* Nb4TiC4 (I4/m): MACE-MPA-0 (machine-learned potential) volume 12.3 Å³/atom
* rhombohedral CrHfN₄Ti₂ (R3m), P = 8 GPa: OFR2 net moment 0.26 μB/atom
* monoclinic CSi₅ (P2/c): r²SCAN volume 16.3 Å³/atom
* chalcopyrite CuInS2 (I-42d), at 1.5 GPa: PBEsol volume 20.4 Å³/atom; vs measured: CuInS2 (I-42d) at ambient pressure: volume 21.04 Å³/atom (diffraction)
* tetragonal Al₄Co₃Pt (P4/mmm), +1.5% uniaxial deformation along [110]: revTPSS reflectance at 589 nm 45.88 %, refractive index at 589 nm 2.675, extinction coefficient at 589 nm 2.503, refractive index at 193 nm 2.153, extinction coefficient at 193 nm 2.337
* HfNi4Hg (F-43m): HSE06 bulk modulus 185 GPa
* tetragonal CdCoMnSi (P4mm), +3.6% (100) biaxial strain: revTPSS density of states within about 0.2 eV of the Fermi level 0.429 states/eV per atom, mean Fermi velocity 3.966 10⁵ m/s, spin polarisation near the Fermi level -13.30 %, largest spin moment on one atom 2.699 μB
* monoclinic Br₄PbTl₂ (C2/m), -3.6% uniaxial deformation along [100]: PET-OMAD-S (machine-learned potential) volume 34.4 Å³/atom
* tetragonal Cu₂InNaSe₄Ti (P4̄2m): PET-OMat-S (machine-learned potential) elastic constant C11 49.53 GPa, elastic constant C12 21.81 GPa, elastic constant C13 22.33 GPa, elastic constant C33 54.63 GPa, elastic constant C44 -6.25 GPa
* monoclinic AuIn₄P₂ (C2/m): SG4 volume 23.1 Å³/atom
* tetragonal OsPd₈ (I4/mmm): PET-OMat-S (machine-learned potential) bulk modulus 174 GPa
* triclinic Cu₂Ga₂STe₃ (P1), P1-ordered, unlike-pair fraction 50%: HSE06 energy relative to the C2 order -0.006 meV/atom
* ReMoS4, sheet: r²SCAN energy of formation -0.65 eV/atom
* C6H10Cl4N4Sn (P-1): rVV10 (remark: doubtful: it relaxed to a cell whose proportions differ from the given one's by over 8%) calculated band gap 1.61 eV
* orthorhombic CuIn₅Ni₂ (Imm2): HSE06 density of states within about 0.2 eV of the Fermi level 0.370 states/eV per atom
* rhombohedral PoSe₂ (R3̄m), [11̄00] axis strained by +3%, remaining dimensions unchanged: HSE06 calculated smallest direct gap 0.776 eV
* tetragonal CrNi₂Rh (P4/mmm): PBEsol density of states within about 0.2 eV of the Fermi level 1.229 states/eV per atom, mean Fermi velocity 2.411 10⁵ m/s, spin polarisation near the Fermi level 53.14 %, largest spin moment on one atom 1.811 μB
* NiAs-type NbS (P63/mmc), at 7.5 GPa: BLYP volume 16.0 Å³/atom; vs measured: NbS (P63/mmc) at ambient pressure: volume 15.42 Å³/atom (diffraction)
* tetragonal Cr₂Ge₂Sc (I4/mmm), -0.5% (001) biaxial strain: PET-OMat-S (machine-learned potential) volume 15.8 Å³/atom
* tetragonal CuFSSr (P4/nmm): WC (remark: doubtful: it includes the strain energy of another functional's geometry) energy of formation -2.13 eV/atom
* orthorhombic CoPdSi₂ (Pmc2₁), keeping the PtPdSi₂ lattice: LDA density of states within about 0.2 eV of the Fermi level 0.353 states/eV per atom
* Ge₂SeTe, 2D form, biaxial in-plane strain ε = -1.5%: PBEsol (remark: doubtful) electron affinity 3.55 eV
* orthorhombic CoTaTi₂ (Ama2): LDA density of states within about 0.2 eV of the Fermi level 1.190 states/eV per atom
* monoclinic La₂NaSe₄Tl (P2/m): PET-OMat-S (machine-learned potential) shear modulus (Hill average) 17.91 GPa, Young's modulus (Hill average) 45.52 GPa, Poisson's ratio (Hill average) 0.271, longitudinal speed of sound in a polycrystal 3.231 km/s, transverse speed of sound in a polycrystal 1.811 km/s, elastic Debye temperature 190.6 K